With CHGNet 0.3.0 (machine-learned potential), we obtain for half-Heusler MnPtSb a volume of 20.4 Å³ per atom. In experiments on it, the volume is 19.86 Å³/atom (diffraction).
With PET-OMat-S+D3(BJ) (machine-learned potential), we obtain for Y₆ScGaN₈ (C2/m) (uniaxial [001] strain of -1%) a volume of 13.3 Å³ per atom.
Calculations on BAlPSb (Pmm2) with DFT (PBE) yield a volume of 19.3 Å³ per atom.
Calculations on W₃Ge₂Si₄ (Fmm2) (uniaxial [010] strain of +1.2%) with SevenNet-l3i5 (machine-learned potential) yield a volume of 14.3 Å³ per atom.
With PET-OMat-S (machine-learned potential), we obtain for Ti₄C₃N (R3̄m) a volume of 10.0 Å³ per atom.
Calculations on CdZnSn₂O₆ (R3) with DFT (PBEsol) yield a volume of 12.2 Å³ per atom.
With MACE-MPA-0 (machine-learned potential), we obtain for monoclinic AlNbO₄ (uniaxial [100] strain of -1.2%) a volume of 12.3 Å³ per atom.
Calculations on InGa3Al2P6 (Cm) with GFN1-xTB (tight binding) yield a volume of 22.5 Å³ per atom.
Calculations on HfPtSi (F4̄3m) with optB88-vdW yield a volume of 18.9 Å³ per atom. In the lab, HfPtSi (Pnma) shows a volume of 15.91 Å³/atom (diffraction).
Calculations on NiPt (P-6m2) with vdW-DF-C09 yield a volume of 13.1 Å³ per atom.
With DFT (PBE), we obtain for spinel MnCr2S4 (Fd-3m) (remark: not the ground state) a volume of 18.5 Å³ per atom. In the lab, it shows a volume of 18.45 Å³/atom (diffraction).
Calculations on TaWS4 (P-6m2) (+1.5% biaxial strain in the (0001) plane) with r²SCAN+D3(BJ) yield a volume of 19.2 Å³ per atom.
Calculations on rutile TiO2 (P42/mnm) (-1.2% biaxial strain in the (001) plane) with DFT (PBE) yield a volume of 10.5 Å³ per atom. In the lab, unstrained TiO2 (P42/mnm) shows a volume of 10.38 Å³/atom (diffraction).
With AM05, we obtain for CdHgIn2Al2O8 (Pm) (-1.6% biaxial strain in the (001) plane) a volume of 12.4 Å³ per atom.
Calculations on Ca₅CdO₆ (Cm) (uniaxial [100] strain of -0.75%) with DFT (PBEsol) yield a volume of 15.8 Å³ per atom.
Calculations on rock salt CdS (Fm3̄m) with DFT (PBEsol) yield a volume of 19.8 Å³ per atom. When CdS (F-43m) is measured, the volume is 24.81 Å³/atom (diffraction).